Calculated properties

Formula & Symmetry & System & Functional & Remark & Result & measured \\
\hline
Cu$_{2}$Bi$_{5}$O$_{12}$ & C2/m, monoclinic & - & DFT-r2SCAN & - & DOS spin polarization near E$_{F}$ -27.26 %; maximum local spin moment 0.995 μ_B & - \\
ScCu$_{2}$O$_{4}$ & C2/c, monoclinic & Zr$_\text{Sc}$, 1 in 4 & r2SCAN+D3(BJ)-ATM & - & DOS spin polarization near E$_{F}$ 94.08 %; net μ$_{spin}$ per cell 5 μ_B; maximum local spin moment 0.454 μ_B & - \\
BaFeO3 & Pm-3m & Co substituting for Fe, 12.5% Co & BEEF-vdW & doubtful & DOS spin polarization near E$_{F}$ -27.79 % & - \\
DyCuAs$_{2}$ & P4/nmm, tetragonal & - & DFT-r2SCAN & - & DOS spin polarization near E$_{F}$ -56.93 %; maximum local spin moment 4.750 μ_B & ordered moment 10 μB (for Dy, give or take 1, at 2.5 K, by neutron diffraction, on a polycrystal) \\